Compound, Symmetry, System, Method, Remark, Result, experiment
Hf3ZrSe5Te3, P3m1, on the lattice of Hf3TiSe5Te3, r2SCAN+rVV10, -, frequency of the lowest Γ-point optical mode (negative values denote imaginary frequencies) 15.73 1/cm, -
GaAlTeS, P3m1, -2.4% biaxial strain in the (0001) plane, r2SCAN+D3(BJ), -, calculated smallest direct gap 1.327 eV, -
CsLi2F3, I4/mmm, -, evGW@r2SCAN, -, calculated band gap Eg 12.20 eV, -
ScAu4Sn, P6/mmm, -, HSE06, -, frequency of the lowest Γ-point optical mode (negative values denote imaginary frequencies) -26.52 1/cm, -
dicobalt boride, I4/mcm, at 8 GPa, r2SCAN+SOC, -, average DOS within approximately ±0.2 eV of the Fermi level 0.512 states/eV per atom; largest on-site spin moment 1.365 Bohr magnetons; largest orbital moment magnitude on any atom 0.035 Bohr magnetons, "Co2B (tetragonal CuAl2-type, I4/mcm) at ambient pressure: ordered moment = 0.8 μB (for Co)"
ScAlB4, P6/mmm, 1 + 1 superlattice, r²SCAN, -, ΔHf -0.49 eV atom⁻¹, -
wolfram, Pm-3n, +1.5% biaxial strain in the (001) plane, GFN1-xTB (tight binding), -, total energy per atom referenced to zero strain 16.05 meV per atom; mean in-plane stress (negative in compression) 9.176 GPa, -
beta-cristobalite silicon(IV) oxide, I-42d, +3% biaxial strain in the (110) plane, Tersoff (force field), -, atomic volume 16.3 Å^3/atom, "unstrained SiO2 (P3221): volume = 12.56 Å³/atom (298 K, diffraction)"
BaMgAg2Al, Imm2, -, PBEsol, -, atomic volume 24.2 Å^3/atom, -
InGa2AlO6, R-3, +0.75% biaxial strain in the (0001) plane, HLE16, -, average ε∞ 3.409; mean long-wavelength refractive index 1.846; birefringence n∥ − n⊥ relative to the optic axis -0.153, -
BaCu2As2, P4/mmm, on the lattice of BaPd2As2, r²SCAN, -, average DOS within approximately ±0.2 eV of the Fermi level 0.345 states/eV per atom; polarization-averaged intraband plasma energy 4.725 eV; ab-plane unscreened plasma frequency 4.035 eV; Drude plasma frequency for light polarized along c 5.866 eV; ρ0λ averaged over transport directions 17.41 10⁻¹⁶ Ω m²; product of resistivity and electron mean free path in the ab plane 20.36 10⁻¹⁶ Ω m², -
B1 magnesium selenide, -, -, DD-r2SCANH, -, calculated band gap Eg 3.26 eV, "MgSe (zincblende, F-43m): band gap = 4.0 eV"
Ca2In4S5O3, Cm, -, PBEsol, -, transverse acoustic velocity vT in polycrystalline form 2.578 km s⁻¹; θD from elastic constants 321.4 K, -
yttrium monoaluminate, Pnma, -, r2SCAN+D3(BJ), -, εs 16.3, "static permittivity = 16 (300 K, at 10 GHz)"
LaPd4Zn, F-43m, -, r²SCAN, -, average DOS within approximately ±0.2 eV of the Fermi level 0.390 states/eV per atom; polarization-averaged intraband plasma energy 3.924 eV; ρ0λ averaged over transport directions 16.39 10⁻¹⁶ Ω m², -
Ta2W3Mn, R-3m, -, MACE-MPA-0 (machine-learned potential), without LO-TO splitting, top zone-centre optical mode 244 1/cm, -
AgIn3As2Se2, P-4m2, -, HSE06, -, electron effective mass 0.05 m0, -
PbSn5Se6, C2/m, +3.6% shear strain between [001] and [010], PBEsol, -, total energy per atom referenced to zero strain 3.646 meV per atom; stress in shear 1.218 GPa, -
In2Al2PAs3, P-4m2, +2% biaxial strain in the (110) plane, HSE06, -, unit cell dimension a 4.128 Å; c-axis lattice parameter 11.92 Å; crystal density 4.412 g/cm3; mean nearest-neighbour distance 2.518 Å; distance from phosphorus to the closest atom in its first coordination shell 2.564 Å; longest P–X distance (X = first-shell neighbor) 2.564 Å, -
Ti2PdSi2, Immm, -, r²SCAN, without LO-TO splitting, top zone-centre optical mode 503 1/cm, -
Y2Ga2AlN5, R3m, -, PBEsol, -, atomic volume 13.7 Å^3/atom, -
15R-zinc monosulfide, -, +1.5% biaxial strain in the (0001) plane, r2SCAN+D4, doubtful: a label or description may not fit the structure that was computed, calculated smallest direct gap 2.724 eV, "unstrained ZnS (β, F-43m): band gap = 3.6 eV (0 K)"
CaZrSiGeO7, P1, -, PBEsol, -, average ε∞ 3.549; mean long-wavelength refractive index 1.884, -
SrSnHgO2Cl2, Cm, -, PBEsol, -, εs 15.4, -